rhombohedral Sn₃SSe₅ in R3, rhombohedral, two-dimensional (2D) nanosheet, 2 layers / HSE06@PBE (remark: doubtful) / ionization energy: 6.57 eV
monoclinic LuYSi₂O₇ in C2, monoclinic, N replacing O (N_O) (site 3 of 4), 4.76% N / PBE / computed largest energy gap near the Fermi level: 3.425 eV / computed gap between the highest occupied and lowest unoccupied levels: 0.824 eV
K2S3 in Cmc21 / PBE / volume per atom: 28.2 Å^3/atom [observed: volume 27.08 Å³/atom (diffraction)]
rhombohedral HfTiC (hafnium titanium carbide) in R3m, rhombohedral / LDA (remark: doubtful: it includes the strain energy of another functional's geometry) / enthalpy of formation: -0.68 eV atom⁻¹
tetragonal SrPb₂Ti₃O₉ (strontium lead titanium oxide) in P4mm, tetragonal / PBE / average high-frequency dielectric constant: 5.984 / n_avg (long-wavelength limit, mean over directions): 2.446
zincblende AlAs / PBE+D3(BJ) / volume per atom: 22.9 Å^3/atom [observed: volume 22.67 Å³/atom (diffraction)]
tetragonal Zr₂Ga intermetallic in I4/mcm, tetragonal, (100) surface, 6.6 Å film / optB88-vdW (remark: doubtful: it includes the strain energy of another functional's geometry) / E_surf: 2.21 J/m²
monoclinic HfO₂(001) surface, 10.4 Å film / r²SCAN (remark: doubtful: the cells may differ in a second way, such as a distortion that only some of them made, so their differences needn't come from the stated change) / conduction band minimum below the vacuum level: 3.17 eV [observed: HfO2 (phase not stated): electron affinity 2.7 eV]
monoclinic SnPb₂GeS₄ in Pm, monoclinic, two-dimensional (2D) nanosheet, 2 layers / r²SCAN+rVV10 / computed band gap E_g: 0.00 eV
trigonal WNbCN in P3m1, trigonal / PBEsol / density of states within about 0.2 eV of the Fermi energy: 0.150 states/eV per atom
tetragonal AgTe₂Se in I4/mmm, tetragonal / SevenNet-0 (machine-learned potential) / volume per atom: 26.9 Å^3/atom
trigonal SnSi₃Ge₄ in P3m1, trigonal, Al replacing Sn (Al_Sn), 1 in 4 / PET-OMat-S (machine-learned potential) / substitution energy: -0.31 eV